First-principles data

WC gives wurtzite SiC (remark: without LO-TO splitting) a top zone-centre optical mode of 824 cm⁻¹. In the lab, SiC (3C (zinc blende), F-43m) shows a highest zone-centre phonon of 797.5 cm⁻¹ (292 K, FTIR reflectance).
PBE0@PBE gives ReO3-type WO3 a calculated E_gap of 2.80 eV. When WO3 (phase not stated) is measured, the band gap is 2.8 eV (orthorhombic).
PET-OMat-S (machine-learned potential) gives PtGeSb2TeSe4 [Cm] a volume of 26.7 Å³/atom.
PBE predicts that V2SiC [P4/mmm] has a Debye temperature from elastic constants of 616.0 K.